{"compound": "ordered W0.5Mo0.5O3", "space_group": "Amm2", "system": "2D form, 2-layer slab", "method": "DFT (LDA)", "remark": "doubtful", "work function φ [eV]": 8.25}
{"compound": "C3NbTa2", "space_group": "P-3m1", "system": "(10-10) surface, slab thickness = 5.4 Å", "method": "DFT-PBEsol", "work function φ [eV]": 4.32}
{"compound": "zinc-blende BP", "system": "(110) surface, slab thickness = 4.8 Å", "method": "LAK", "work function φ [eV]": 6.09}
{"compound": "tetragonal As2BaFe2", "system": "(101) surface, slab thickness = 3.7 Å", "method": "DFT-PBEsol", "work function φ [eV]": 4.17, "experimental value": "As2BaFe2 (122-type iron arsenide, I4/mmm): work function 1.8 eV ((001) face, photoemission spectroscopy)"}
{"compound": "Rh", "system": "(311) surface, slab thickness = 6.8 Å", "method": "BLYP", "work function φ [eV]": 4.27, "experimental value": "Rh (Fm-3m): work function 4.98 eV (thermionic emission)"}
{"compound": "CoGa", "system": "film with its surfaces parallel to the (110) planes, thickness t ≈ 12 Å", "method": "DFT (r2SCAN)", "work function φ [eV]": 4.91}
{"compound": "B2CLuNi2", "space_group": "I4/mmm", "system": "(100) surface, slab thickness = 5.1 Å", "method": "DFT (LDA)", "work function φ [eV]": 4.55}
{"compound": "S2Se2SnTa", "space_group": "Pm", "system": "2D form, layer count 1", "method": "PBE+D3(BJ)", "remark": "doubtful", "work function φ [eV]": 5.33}
{"compound": "PdTa2Se5", "system": "neutral Pd-on-Se antisite (next to 2 Pd and 2 Ta) in a sheet, 32-atom cell", "method": "DFT (r2SCAN)", "remark": "doubtful", "work function φ [eV]": 5.04}
{"compound": "FeCo", "system": "(110) film, about 10 Å thick", "method": "DFT-PBEsol", "work function φ [eV]": 4.95}
{"compound": "RuAl", "system": "(110) film, about 11 Å thick, with Ge for the outermost Al", "method": "DFT-PBEsol", "work function φ [eV]": 4.77}
{"compound": "As2HfNi4", "system": "film with its surfaces parallel to the (001) planes, approximately 8 Å thick, indexed in the unit cell of the ordered structure", "method": "r2SCAN+rVV10", "work function φ [eV]": 4.70}
{"compound": "BiGe2SbTe5", "space_group": "Cm", "system": "(010) surface, slab thickness = 9.1 Å", "method": "DFT (r2SCAN)", "work function φ [eV]": 4.63}
{"compound": "PdPtTe2", "space_group": "R3m", "system": "(11-20) surface, slab thickness = 8.0 Å", "method": "PW91", "work function φ [eV]": 4.84}
{"compound": "ordered CoGe0.5Si0.5", "space_group": "P21", "system": "(001) surface, slab thickness = 13.5 Å", "method": "DFT (r2SCAN)", "work function φ [eV]": 4.60}
{"compound": "MoSTe", "space_group": "R3m", "system": "sheet, 5 layers", "method": "PBE+D3(BJ)", "remark": "doubtful", "work function φ [eV]": 3.33}
{"compound": "BFe", "space_group": "Cmcm", "system": "(001) surface, slab thickness = 8.9 Å", "method": "DFT (r2SCAN)", "remark": "doubtful", "work function φ [eV]": 4.87, "experimental value": "BFe (Pnma): work function 3.6 eV"}
{"compound": "beta-MoSi2", "space_group": "P6222", "system": "(0001) surface, 6.6 Å film", "method": "DFT-PBE", "work function φ [eV]": 4.18, "experimental value": "MoSi2 (I4/mmm): work function 4.5 eV (approximate mid-value of reported values)"}
{"compound": "Ga4In2S5Se", "system": "Ge dopant on a Ga site (site 1 of 4) in a sheet, on 1 of 12 sublattice sites", "method": "DFT-PBE", "work function φ [eV]": 4.74}
{"compound": "PdZn", "system": "film with its surfaces parallel to the (101) planes, thickness t ≈ 9 Å", "method": "DFT (LDA)", "work function φ [eV]": 4.76}
{"compound": "HfO4W", "space_group": "Cmmm", "system": "(010) surface, slab thickness = 6.9 Å", "method": "DFT-PBEsol", "work function φ [eV]": 3.83}
{"compound": "Co2Fe3", "system": "film with its surfaces parallel to the (0001) planes, t_film ≈ 8 Å, surface ∥ parent {111}_cubic, outermost Co → Pt", "method": "DFT-PBE", "work function φ [eV]": 4.83}
{"compound": "CoAl", "space_group": "R-3m", "system": "(11-20) surface, 9.4 Å film", "method": "vdW-DF-cx", "work function φ [eV]": 4.28}
{"compound": "LaSr", "system": "film with its surfaces parallel to the (11-20) planes, ≈8 Å thick, Sr → Ca substitution at the outermost Sr sites", "method": "DFT-PBEsol", "work function φ [eV]": 2.85}